Lattice constant c: theory against experiment

chalcopyrite AgAlSe2: calculated: DFT (LDA) 10.98 Å; DFT-PBEsol 11.04 Å; DFT-PBE 11.12 Å | experiment: 10.77 Å (chalcopyrite, 298 K); 10.71 Å (experiment); 10.74 Å (chalcopyrite); 10.75 Å (chalcopyrite)
CdH2O2 (P-3m1): calculated: r2SCAN+D3(BJ) 4.565 Å; rev-vdW-DF2 4.611 Å; PBE+D3(BJ) 4.583 Å | experiment: 4.67 Å (CdI2 type)
TlSbO3 (R-3): calculated: DFT-PBEsol 21.45 Å; DFT-PBE 24 Å; DFT-r2SCAN 22.29 Å | experiment: 21.514 Å (powder, X-ray diffraction)
MgYGa (P-62m): calculated: DFT (LDA) 4.338 Å; DFT-PBEsol 4.387 Å | experiment: 4.42 Å (293 K, diffraction)
red ZnP2: calculated: DFT-PBEsol 18.37 Å; DFT-r2SCAN 18.44 Å | experiment: 18.59 Å (tetragonal); 18.561 Å (tetragonal); 18.506 Å; 18.532 Å (diffraction)
ZrV2 (P63/mmc): calculated: DFT-r2SCAN 8.216 Å | experiment: 8.65 Å (MgZn2 type (C14)); 8.647 Å (hexagonal, X-ray diffraction)
YV4Fe8 (I4/mmm): calculated: DFT-PBEsol 4.648 Å | experiment: 4.796 Å (ThMn12 type)
Ce2O3 (P-3m1): calculated: DFT (LDA) 5.872 Å; DFT-PBEsol 5.933 Å; DFT-HSE06 6.099 Å | experiment: 6.06 Å (D5_2 type, trigonal); 6.059 Å (hexagonal A-type); 6.054 Å (La2O3 type)
Ca2MgSi2O7 (P-421m): calculated: DFT-PBE 5.051 Å; DFT (LDA) 4.902 Å; PBE0 5.002 Å | experiment: 5.009 Å (akermanite); 5.008 Å (348 K, diffraction); 5.005 Å (akermanite, synthetic)
LaRh2Ge2 (I4/mmm): calculated: DFT-r2SCAN 10.63 Å; DFT-PBEsol 10.56 Å | experiment: 10.541 Å (CeAl2Ga2 type)
Pr3Co11B4 (P6/mmm): calculated: DFT-PBE 9.717 Å | experiment: 9.784 Å (Ce3Co11B4 type, 298 K)
AuI (P42/ncm): calculated: DFT-HSE06 13.51 Å; DFT-PBEsol 14.16 Å; rev-vdW-DF2 14.04 Å | experiment: 13.73 Å (AuI type, tetragonal); 13.709 Å (295 K, synchrotron powder XRD)